Crystal, Space group, Case, Functional, Remark, Ionization potential (IP) [eV], expt.
Li2Ag2Cl3Br, R3m, "(11-20) surface, 5.7 Å film", revPBE+D3(BJ), -, 5.38, -
corundum-type diindium trioxide, No. 167, "(0001) surface plane, slab thickness = 9.7 Å", PBEsol, -, 6.59, In2O3 (Ia-3): ionisation energy 8.15 eV
1T-HfS2, P-3m1, "sheet, 2 layers", optB88-vdW, -, 6.60, -
Ge4H, -, "2D sheet, H → Br in the outermost H layer", PBEsol, -, 5.36, -
zinc blende gallium monophosphide, -, "(110) surface plane, slab thickness = 3.9 Å", HSE06@PBE, -, 6.03, ionisation energy 6.01 eV ((110) face)
wurtzite aluminum monophosphide, -, "(10-10) surface plane, slab thickness = 6.7 Å", PBE+D3, -, 5.81, -
CuZn2As2O8, P-1, "(001) surface, 6.3 Å film", PBEsol, -, 7.29, -
chalcopyrite copper indium selenide, -, "(110) surface plane, slab thickness = 6.1 Å", LDA, -, 5.42, "CuInSe2 (I-42d): ionisation energy 5.65 eV (single crystal, (011) face, photoelectron spectroscopy)"
Ga6TeSe2S3, -, 2D sheet, PBEsol, doubtful, 6.04, -
W2S3Se, No. 31, "2D sheet, 1 layer thick", r2SCAN+rVV10, doubtful, 5.94, -
WSSe, P-3m1, "sheet, 1 layer", optB88-vdW, doubtful, 5.21, -
cubic cadmium(II) telluride, No. 216, "(110) surface plane, slab thickness = 9.1 Å", PBE, -, 5.32, ionisation energy 5.78 eV ((110) face)